* Cs<sub>2</sub>GeP<sub>2</sub> in Ibam, (100)-plane biaxial strain: -3.6%: HSE06 (remark: without LO-TO splitting) highest Γ-point phonon frequency 382 cm⁻¹
* CrB-type nickel monoboride, uniaxially strained by -4.5% along [010]: r2SCAN (remark: without LO-TO splitting) highest Γ-point phonon frequency 818 cm⁻¹
* SrCuIn<sub>2</sub>Ge in I4mm: r2SCAN (remark: without LO-TO splitting) highest Γ-point phonon frequency 219 cm⁻¹
* SrCuBi in P-6m2: PET-OMat-S (machine-learned potential) (remark: without LO-TO splitting) highest Γ-point phonon frequency 156 cm⁻¹
* K2ZnO2 in I4/mmm: LDA (remark: without LO-TO splitting) highest Γ-point phonon frequency 786 cm⁻¹
* Mg<sub>2</sub>Rh in C2/c: HSE06 (remark: without LO-TO splitting) highest Γ-point phonon frequency 381 cm⁻¹
* SnZrSi<sub>2</sub>O<sub>7</sub> in C2: r2SCAN (remark: without LO-TO splitting) highest Γ-point phonon frequency 1027 cm⁻¹
* TiSi<sub>3</sub>C<sub>4</sub> in P3m1, uniaxially strained by +0.8% along [0001]: r2SCAN (remark: without LO-TO splitting) highest Γ-point phonon frequency 862 cm⁻¹
* WMoS<sub>3</sub>Te in P3m1: r2SCAN+D3(BJ) (remark: without LO-TO splitting) highest Γ-point phonon frequency 458 cm⁻¹
* hexagonal diamond Si in P63/mmc, +1% biaxial strain in the (11-20) plane: PET-OMAD-S (machine-learned potential) (remark: without LO-TO splitting) highest Γ-point phonon frequency 494 cm⁻¹ [experiment: unstrained Si (4-layer polytype, P63/mmc): highest zone-centre phonon = 516 cm⁻¹ (powder, Raman at room temperature)]
* HfZrAg in I4mm: PBEsol (remark: without LO-TO splitting) highest Γ-point phonon frequency 187 cm⁻¹
* Nb2O5 in C2/m, +3% uniaxial strain along [001]: r2SCAN+D3(BJ) (remark: without LO-TO splitting) highest Γ-point phonon frequency 974 cm⁻¹ [experiment: unstrained Nb2O5 (N, C2/m): highest zone-centre phonon = 995 cm⁻¹ (298 K)]
* CaPdH<sub>6</sub> in R-3m: r2SCAN (remark: without LO-TO splitting) highest Γ-point phonon frequency 2047 cm⁻¹
* Nb<sub>2</sub>Pd in I4/mcm, (001)-plane biaxial strain: -2.4%: MACE-MPA-0 (machine-learned potential) (remark: without LO-TO splitting) highest Γ-point phonon frequency 251 cm⁻¹
* Nb<sub>3</sub>CuAu<sub>2</sub>Zn<sub>6</sub> in Cmmm, -3.6% uniaxial deformation along [010], cell otherwise fixed: r2SCAN (remark: without LO-TO splitting) highest Γ-point phonon frequency 253 cm⁻¹
* PF5 in P63/mmc: PET-MAD-S 1.6+D3(BJ) (machine-learned potential) (remark: without LO-TO splitting) highest Γ-point phonon frequency 994 cm⁻¹
* RuRh3 in P4/mmm: PBEsol (remark: without LO-TO splitting) highest Γ-point phonon frequency 234 cm⁻¹
* V<sub>3</sub>Mo<sub>2</sub> in R-3m, under an applied pressure of 6 GPa: r2SCAN (remark: without LO-TO splitting) highest Γ-point phonon frequency 291 cm⁻¹
* BaMgPH in P6<sub>3</sub>mc, (0001)-plane biaxial strain: -2%: PBEsol+D3(BJ)+SOC (remark: without LO-TO splitting) highest Γ-point phonon frequency 1182 cm⁻¹
* Eu<sub>2</sub>O<sub>2</sub>Se in P-3m1, uniaxially strained by -3% along [11-20]: PBEsol (remark: without LO-TO splitting) highest Γ-point phonon frequency 396 cm⁻¹
* Ag2BiGaO4 in P-3m1: MACE-MPA-0 (machine-learned potential) (remark: without LO-TO splitting) highest Γ-point phonon frequency 565 cm⁻¹
* Mn<sub>2</sub>FePb in P4/mmm: BEEF-vdW (remark: without LO-TO splitting) highest Γ-point phonon frequency 236 cm⁻¹
* YbNi2Si2 in I4/mmm: PBEsol (remark: without LO-TO splitting) highest Γ-point phonon frequency 383 cm⁻¹
* AlB2-type titanium diboride, -2.25% uniaxial deformation along [11-20], cell otherwise fixed: CHGNet 0.3.0 (machine-learned potential) (remark: without LO-TO splitting) highest Γ-point phonon frequency 753 cm⁻¹
* MgIn2SeS3 in P1, +2.4% uniaxial strain along [100]: r2SCAN (remark: without LO-TO splitting) highest Γ-point phonon frequency 341 cm⁻¹
* In<sub>2</sub>Ga<sub>2</sub>AsSbP<sub>2</sub> in Pm: PBEsol (remark: without LO-TO splitting) highest Γ-point phonon frequency 353 cm⁻¹
* BaAu in R-3m: BEEF-vdW (remark: without LO-TO splitting) highest Γ-point phonon frequency 97 cm⁻¹
* TiGaAl in P-6m2: LDA (remark: without LO-TO splitting) highest Γ-point phonon frequency 361 cm⁻¹
* In<sub>4</sub>N<sub>3</sub>As in P3m1: r2SCAN (remark: doubtful: the k-mesh, or the interpolation on it, may be too coarse; without LO-TO splitting) highest Γ-point phonon frequency 540 cm⁻¹
* BaMgAlSn<sub>2</sub> in I-4m2: PET-MAD-S 1.6 (machine-learned potential) (remark: without LO-TO splitting) highest Γ-point phonon frequency 240 cm⁻¹
* zinc-blende MgSe in F-43m, at 0.5 GPa: PBEsol (remark: without LO-TO splitting) highest Γ-point phonon frequency 275 cm⁻¹
* Si4C3Ge in Pmm2, at 3 GPa: r2SCAN (remark: without LO-TO splitting) highest Γ-point phonon frequency 816 cm⁻¹